Within PBE+SOC, bcc Cs is found to have an atomic volume of 83 Å³/atom. In experiments on Cs (Im-3m), the volume is 111.66 Å³/atom (78 K, diffraction). Within DFT-PBEsol, Ti2CoCu in P4/mmm (+4.5% shear strain between [100] and [001]) (remark: doubtful) is found to have a largest local spin magnetic moment μ_spin of 0.433 μB.